Calculated properties

compound, space group, lab value, theory, remark, atomic volume [Å3/atom]
TcP3, Pnma, -, DFT (r2SCAN), -, 15.4
ZnMg2N2, C2/m, -, MACE-MPA-0 (machine-learned potential), doubtful: it relaxed to a cell whose proportions differ from the given one's by over 8%, 13.1
LaLuO3, R-3, -, DFT-PBEsol, -, 15.2
CuAg2Ni3O6, C2/m, -, DFT (r2SCAN), -, 11.0
ZnAg2Ca3, P4/mmm, -, MACE-MPA-0 (machine-learned potential), -, 25.6
ordered Sc2Te0.75S0.25, I4mm, -, PET-MAD-S 1.6 (machine-learned potential), -, 24.9
Ti3ScP2, I4mm, -, PET-OMAD-S (machine-learned potential), -, 15.2
CaTiF6, Fm-3m, CaTiF6 (R-3m): volume = 16.99 Å³/atom (diffraction), DFT (r2SCAN), -, 17.5
ordered Mg0.75Zn0.25O, Cmmm, -, DFT-PBEsol, -, 9.4
Ga2PdLaGe, C2, -, DFT-PBEsol, doubtful: it relaxed to a cell whose proportions differ from the given one's by over 8%, 19.1
Cu2RuTa, I4/mmm, -, DFT (r2SCAN), -, 13.5
Sc5Zr3Mg6, Amm2, -, DFT-PBEsol, -, 22.6
Sc2Y2Ge2N, I4/mmm, -, PET-OMAD-S (machine-learned potential), -, 19.4
SnIn5As3Te, P1, -, DFT-PBEsol, -, 31.1
K2SiAs2, Ibam, -, DFT (r2SCAN), -, 29.7
Ga2AlNP2, I-4m2, -, r2SCAN+D3(BJ), -, 16.8
Ca4PBr5, C2/m, -, hybrid DFT (HSE06), -, 31.3
B2 AlPt, -, -, DFT (r2SCAN), -, 14.4
PbLa2SnO6, R3, -, MACE-MPA-0+D3(BJ) (machine-learned potential), -, 16.2
NbPtS3Se, Pm, -, BEEF-vdW, -, 21.5
Rh3Cr, Pm-3m, -, DFT (r2SCAN), -, 13.6
V2GaC, R-3m, -, DFT-PBEsol, -, 11.7
Au3In, Fm-3m, Au3In (Pmmn): volume = 17.98 Å³/atom (diffraction), DFT (r2SCAN), -, 18.5
arsenopyrite-type rhodium diphosphide, P2_1/c, -, DFT-PBEsol, -, 14.8